[hybrid DFT (HSE06)] lead yttrium molybdenum oxide (Pb₃Y₂MoO₉) in #164: enthalpy of formation = -2.15 eV/atom
[vdW-DF2] ordered Mg₁.₅Cd₀.₅Hf₂Co₃ in #6: D(E) averaged from about 0.4 eV below to about 0.4 eV above EF = 0.852 states/eV per atom
[PBE0] PoBiBr in P3m1: absorption edge at α = 10 μm⁻¹ = 2.506 eV, reflectance at 589 nm = 33.94 %, 589 nm refractive index = 3.789, k (589 nm) = 0.089, 193 nm refractive index = 0.558, k (193 nm) = 1.994
[DFT (PBEsol)] beryllium manganese telluride (BeMn₃Te₄) in #115: effective mass of electrons = 4.91 mₑ
[DFT (r2SCAN)] As₂Ba₄O in #107: elastic modulus C33 = 65.79 GPa, elastic modulus C44 = 16.15 GPa, Poisson's ratio νH in the Hill approximation = 0.289, polycrystalline P-wave velocity = 3.606 km s⁻¹, isotropic aggregate VS = 1.964 km s⁻¹, ΘD (elastic) = 203.3 K
[hybrid DFT (HSE06)] Ag₂BeGeSTe₃ in #1, on the lattice of BeAg2SnTe3S: absorption edge at α = 10 μm⁻¹ = 1.984 eV, reflectance at 589 nm = 36.02 %, 589 nm refractive index = 3.732, k (589 nm) = 0.969, 193 nm refractive index = 2.053, k (193 nm) = 1.907
[hybrid DFT (HSE06)] 15R-ZnS in R3m, -1.5% uniaxial strain along [0001]: calculated Eg^dir = 3.367 eV, hole effective mass mh* harmonically averaged over directions = 0.457 mₑ, energy difference ΔE with respect to the unstrained lattice = 1.841 meV per atom, longitudinal stress in uniaxial tension (+) or compression (−) = -2.000 GPa; vs experiment: unstrained ZnS (phase not stated): hole mass = 0.58 m_e (300 K, zincblende and wurtzite not distinguished); unstrained ZnS (zinc blende, F-43m): band gap = 3.7 eV
[TASK] GeSe₂ in #122, +2.4% biaxial strain in the (001) plane, other dimensions held: effective mass of electrons = 0.96 mₑ
[DFT (PBEsol)] Cd2RhAl3 in R-3m, at 10 GPa: D(E) averaged from about 0.2 eV below to about 0.2 eV above EF = 0.286 states/eV per atom, GH = 62.61 GPa, isotropic Young's modulus in the Voigt–Reuss–Hill (VRH) scheme = 164.9 GPa, elastic modulus C11 = 218.4 GPa, elastic modulus C12 = 88.53 GPa, elastic modulus C13 = 118.7 GPa
[HSEsol] RhFe3 in Pmmn (remark: doubtful: it relaxed to a cell whose proportions differ from the given one's by over 8%): magnetic moment = 2.56 Bohr magnetons per atom; vs experiment: Fe0.75Rh0.25 (alloy): saturation moment per atom = 2.39 μB (0 K)
[DFT (PBEsol)] ordered In₀.₂Ga₀.₈P₀.₈Sb₀.₂ in #44: atomic volume = 22.5 Å^3/atom
[DFT (r2SCAN)] La-Ce-Sn-Bi compound LaCe₂Sn₃Bi₆ in #12, +3% uniaxial strain along [010]: distance from La to its farthest first-shell neighbor = 3.654 Å, mean transverse strain ε_trans = -1.030 %
[PET-MAD-S 1.6 (machine-learned potential)] Cd-Sc-Rh-Pt compound CdScRhPt in #216: softest optical mode frequency at q = 0 (negative if unstable) = 121.0 cm-1
[HSE06+D3] Kr in #229: calculated band gap = 8.64 eV; vs experiment: Kr (solid): band gap = 11.6 eV (direct)
[DFT (PBEsol)] Sc3SnC2 in P63/mmc: D(E) averaged from about 0.4 eV below to about 0.4 eV above EF = 0.567 states/eV per atom, GH = 42.53 GPa, isotropic Young's modulus in the Voigt–Reuss–Hill (VRH) scheme = 111.9 GPa, elastic modulus C11 = 167.3 GPa, elastic modulus C12 = 122.4 GPa, elastic modulus C13 = 39.27 GPa
[DFT (PBEsol)] Mn-Sn compound MnSn₂ in #139 (remark: not the ground state): magnetic moment = 1.12 Bohr magnetons per atom
[DFT (PBEsol)] Sc2GeO4 in Fd-3m, at 12 GPa: atomic volume = 12.0 Å^3/atom
[HSE06+BSE] C14H24Si2 in C2/m: binding energy Eb of the lowest-energy direct exciton = 2.519 eV, n at 589 nm including e–h interaction = 1.745
[DFT (LDA)] Sc-Ir-Pd compound Sc₅Ir₄Pd in #123: D(E) averaged from about 0.2 eV below to about 0.2 eV above EF = 0.311 states/eV per atom
[DFT (r2SCAN)] cadmium zirconium nitride (CdZrN₂) in #141: enthalpy of formation = -0.91 eV/atom
[MACE-MPA-0 (machine-learned potential)] Np-Sn compound NpSn₃ in #123, +1% biaxial strain in the (100) plane: atomic volume = 25.9 Å^3/atom; vs experiment: unstrained NpSn3 (Pm-3m): volume = 24.77 Å³/atom (diffraction)
[DFT (LDA)] Co-Pt-Pd compound CoPt₂Pd in #123, spins up-down-up-down: magnetic moment = 0.00 Bohr magnetons per atom
[r²SCAN+D3(BJ)] tantalum zinc bromide (Ta₂ZnBr₆) in #12, on the lattice of Ta2CdBr6: D(E) averaged from about 0.2 eV below to about 0.2 eV above EF = 0.312 states/eV per atom
[hybrid DFT (HSE06)] W-Pt-Ag compound WPt₄Ag₃ in #139: enthalpy of formation = -0.04 eV/atom